Simulation summary

compound	symmetry	system	experiment	method	remark	result
HfB₁₂	Fm3̄m	-	-	r2SCAN	-	D_calc 5.11 g/cm^3; ΔE vs. competing phases 52 meV per atom; cohesion energy 6.40 eV/atom; density of states at the Fermi level 0.10 per eV per atom
Zr₃Cu₄Si₄	Immm	-	-	r2SCAN	-	D_calc 6.51 g/cm^3; ΔE vs. competing phases -6 meV per atom; cohesion energy 5.29 eV/atom; density of states at the Fermi level 0.43 per eV per atom
calcite-type GaBO₃	-	(101̄4) slab	-	r2SCAN	-	IP 7.78 eV
Rh₂Ge	Pnma	-	-	r2SCAN	-	mean E_vac for a set of vacancies 1.20 eV
ThHf2Co9	R-3m	-	-	r2SCAN	-	net magnetization 0.87 μ_B/atom
SrCd₂As₂	P3̄m1	-	-	r²SCAN+rVV10	-	volume per atom 25.4 A^3/atom
DyFe₆Ge₆	Cmcm	-	-	r2SCAN	-	compression modulus 130 GPa
KNaPrNbO₅	P4/nmm	(1 1 1) slab	-	r2SCAN	-	surface energy 0.71 J/m²
Ta₂N	P3̄1m	-	Ta2N (phase not stated): bulk modulus 360 GPa	r2SCAN	-	compression modulus 302 GPa
B₂S₂O₉	C2	-	-	r²SCAN+rVV10	-	D_calc 2.82 g/cm^3; ΔE vs. competing phases -54 meV per atom; cohesion energy 5.15 eV/atom
BiSc₃Te₂	Cmcm	(0 1 0) slab	-	PBEsol	-	work function 4.02 eV
orthorhombic NiSi	Pnma	Beᵢ defect	-	r2SCAN	-	Be binding energy (one added atom) -0.98 eV; effective volume of one added beryllium atom 8.2 Å3; net cell magnetic moment change ΔM for one added Be atom 0.00 Bohr magnetons
ZrPdSb	Pnma	(1 0 1) slab	-	r2SCAN	-	work function 3.78 eV
Dy₂Ni₃Si₅	Ibam	(1 0 1) slab, spin-unpolarized	-	r2SCAN	-	work function 4.17 eV
TiW₂O₈	C2/m	-	-	optB86b-vdW	-	ΔHf -2.47 eV/atom
Li₂Mn₃F₈	P1̄	-	-	r²SCAN+U	-	compression modulus 68 GPa
La4CoO8	Cmmm	-	-	HSE06	the magnetic order is undecided	max. atomic moment 0.91 Bohr magnetons; magnetisation μ0M 0.00 T; energetic preference for ferromagnetism over the lowest-lying alternative ordering -1 meV per magnetic atom
Ruddlesden-Popper Ca₃Ti₂O₇	-	-	band gap 3.94 eV (single crystal, 300 K, optical absorption)	HSE06	-	theoretical band gap 4.08 eV
CdGa₂Se₂S₂	C2	(1 1 0) slab	-	r2SCAN	may be polar	surface energy 0.49 J/m²
TaCo₄Al₃	I4/mmm	-	-	r2SCAN	-	max. atomic moment 0.77 Bohr magnetons; magnetisation μ0M 0.27 T; abs((N_↑ − N_↓)/(N_↑ + N_↓)) at EF 45 %; energetic preference for ferromagnetism over the lowest-lying alternative ordering 19 meV per magnetic atom
Sc₄HfN₅	Immm	Hᵢ defect	-	r2SCAN	-	H binding energy (one added atom) -1.62 eV; effective volume of one added hydrogen atom 3.3 Å3; net cell magnetic moment change ΔM for one added H atom 0.00 Bohr magnetons
half-Heusler LiMgSb	F4̄3m	-	-	DD-r²SCANH with spin-orbit coupling	-	theoretical band gap 1.80 eV
MoAs₂O₇	P2₁/c	-	-	r²SCAN+rVV10	-	self-trapped hole level depth 1.34 eV; self-trapping energy EST of a hole 0.45 eV
Mg₃CdSe₄	P4̄3m	-	-	a hybrid's calculation of manganese's light (HSE06 ΔSCF on r²SCAN+U's structure, scaled to measurement)	-	Mn²⁺ photoluminescence (PL) energy 2.21 eV